First-principles data

Within LDA, Pt7Cu (space group Fm-3m) (-2% uniaxial strain along [111]) is found to have a N(E) within ~0.2 eV of E_F of 1.211 states/eV per atom. YRu3B2 (space group No. 191) (on the lattice of URu3B2) was studied in PBEsol+SOC, where its N(E) within ~0.2 eV of E_F equals 0.606 states/eV per atom. Within SOGGA11, Sc4Co3 (space group No. 166) (on the lattice of Sc4Ir3) is found to have a N(E) within ~0.2 eV of E_F of 0.792 states/eV per atom. Within r2SCAN, Ti4O5 (space group I4/m) (+2% biaxial strain in the (100) plane) is found to have a N(E) within ~0.2 eV of E_F of 0.469 states/eV per atom, an E_strained − E_unstrained of 10.55 meV atom⁻¹ and an average in-plane stress (tensile positive) of 8.094 GPa. Within HSE06, CdAuSb (space group No. 186) is found to have a N(E) within ~0.2 eV of E_F of 0.278 states/eV per atom. Mg4GaSn5 (space group No. 123) was studied in PBEsol, where its N(E) within ~0.2 eV of E_F equals 0.423 states/eV per atom. Hf2VGe2 (space group P4/mbm) was studied in r2SCAN, where its N(E) within ~0.2 eV of E_F equals 0.477 states/eV per atom. Within PBEsol, La6FeCoSn2 (space group No. 107) (-3% uniaxial strain along [100]) is found to have a N(E) within ~0.2 eV of E_F of 0.664 states/eV per atom, an E_strained − E_unstrained of 7.099 meV atom⁻¹ and a uniaxial stress σ (positive in tension) of -2.665 GPa. CaLaMn4Ge4 (space group No. 123) was studied in rev-vdW-DF2, where its N(E) within ~0.2 eV of E_F equals 0.688 states/eV per atom, its degree of spin polarisation around E_F equals -20.76 % and its maximum atom-resolved spin moment equals 2.029 Bohr magnetons. Ta3NbW2Ru2 (space group Pmm2) was studied in MS-B86bl, where its N(E) within ~0.2 eV of E_F equals 0.416 states/eV per atom. A15 V3Pt (space group Pm-3n) (at 1.5 GPa) was studied in TM, where its N(E) within ~0.2 eV of E_F equals 1.415 states/eV per atom. RuRh (space group No. 51) was studied in PBEsol, where its N(E) within ~0.2 eV of E_F equals 1.097 states/eV per atom and its avg. Fermi velocity v_F equals 4.091 10⁵ m/s. MnCo7 (space group No. 187) was studied in PBEsol (remark: doubtful), where its N(E) within ~0.2 eV of E_F equals 0.946 states/eV per atom, its degree of spin polarisation around E_F equals -36.76 %, its maximum atom-resolved spin moment equals 2.372 Bohr magnetons, its magneto-crystalline anisotropy energy per atom (positive values indicate an easy axis) equals -0.001 meV atom⁻¹, its magnetocrystalline anisotropy energy density (positive for an easy axis) equals -0.015 MJ/m³ and its μ_orb of the most magnetic element equals 0.022 Bohr magnetons. BaFeGeO6 (space group No. 149) was studied in vdW-DF-C09, where its N(E) within ~0.2 eV of E_F equals 0.426 states/eV per atom, its degree of spin polarisation around E_F equals 77.72 % and its maximum atom-resolved spin moment equals 1.828 Bohr magnetons. Within WC, Ni7Mg (space group Fm-3m) is found to have a N(E) within ~0.2 eV of E_F of 1.230 states/eV per atom, a degree of spin polarisation around E_F of -65.27 % and a maximum atom-resolved spin moment of 0.509 Bohr magnetons. Sc3O (space group No. 182) (+1.5% biaxial strain in the (0001) plane, other dimensions held) was studied in WC, where its N(E) within ~0.2 eV of E_F equals 1.443 states/eV per atom. Within OFR2, Ta5Mn4Co (space group No. 123) is found to have a N(E) within ~0.2 eV of E_F of 0.315 states/eV per atom, a degree of spin polarisation around E_F of 30.55 % and a maximum atom-resolved spin moment of 1.397 Bohr magnetons. Ba2MnMoO6 (space group No. 87) (on the lattice of Sr2MnMoO6) was studied in PBEsol (remark: doubtful), where its N(E) within ~0.2 eV of E_F equals 0.295 states/eV per atom, its degree of spin polarisation around E_F equals -60.28 % and its maximum atom-resolved spin moment equals 1.740 Bohr magnetons. In experiments on Ba2MnMoO6 (Fm-3m), the ordered moment is 3.87 μB (for Mn, in a non-collinear model, at 1.5 K, by neutron diffraction, on a powder). WAs4 (space group C2/c) was studied in LDA, where its N(E) within ~0.2 eV of E_F equals 0.273 states/eV per atom. 1T-vanadium(IV) selenide (at 0.5 GPa) was studied in r²SCAN+D3(BJ), where its N(E) within ~0.2 eV of E_F equals 0.517 states/eV per atom, its avg. Fermi velocity v_F equals 1.776 10⁵ m/s, its degree of spin polarisation around E_F equals 82.96 %, its G_H equals 10.63 GPa, its VRH Young's modulus equals 29.49 GPa and its elastic tensor component C11 equals 83.25 GPa. Within PBEsol, CoNi2Pd (space group No. 123) (-1% biaxial strain in the (001) plane) is found to have a N(E) within ~0.2 eV of E_F of 1.082 states/eV per atom, an avg. Fermi velocity v_F of 3.213 10⁵ m/s, a degree of spin polarisation around E_F of -64.85 %, a maximum atom-resolved spin moment of 1.754 Bohr magnetons, a magneto-crystalline anisotropy energy per atom (positive values indicate an easy axis) of -0.028 meV atom⁻¹ and a magnetocrystalline anisotropy energy density (positive for an easy axis) of -0.396 MJ/m³. Within PBEsol, EuLiP (space group No. 194) is found to have a N(E) within ~0.2 eV of E_F of 1.528 states/eV per atom, a degree of spin polarisation around E_F of 99.37 % and a maximum atom-resolved spin moment of 6.572 Bohr magnetons. MgZrZn (space group No. 129) was studied in TM, where its N(E) within ~0.2 eV of E_F equals 0.558 states/eV per atom. Within PBEsol, ThCu2Sb2 (space group No. 164) is found to have a N(E) within ~0.2 eV of E_F of 0.175 states/eV per atom. LaZnSi2 (space group No. 11) was studied in PBEsol, where its N(E) within ~0.2 eV of E_F equals 0.361 states/eV per atom. Within optPBE-vdW, Cr2Ir3Pt3 (space group Fmmm) is found to have a N(E) within ~0.2 eV of E_F of 0.999 states/eV per atom, a degree of spin polarisation around E_F of 51.99 % and a maximum atom-resolved spin moment of 2.272 Bohr magnetons. PdNi3Ge2 (space group No. 99) was studied in PBEsol, where its N(E) within ~0.2 eV of E_F equals 0.210 states/eV per atom. Within r²SCAN-L, SrCaMg2Ag4 (space group No. 25) (+1.2% biaxial strain in the (010) plane) is found to have a N(E) within ~0.2 eV of E_F of 0.467 states/eV per atom. Ni3Co (space group No. 194) was studied in HISS (remark: doubtful: the run may have ended in a false, metastable or unconverged electronic or spin state), where its N(E) within ~0.2 eV of E_F equals 0.482 states/eV per atom, its degree of spin polarisation around E_F equals -63.04 % and its maximum atom-resolved spin moment equals 2.189 Bohr magnetons. Measurements on Ni3Co (alloy, Fm-3m) find an ordered moment of 1.9 μB (for Co, neutron diffuse scattering). MoSe2 (space group P42/mnm) was studied in PBEsol+SOC, where its N(E) within ~0.2 eV of E_F equals 0.732 states/eV per atom. Within LDA, A15 Cr3Ir (at 10 GPa) is found to have a N(E) within ~0.2 eV of E_F of 1.372 states/eV per atom. Within PBEsol, Pt2Al3 (space group No. 164) is found to have a N(E) within ~0.2 eV of E_F of 0.173 states/eV per atom.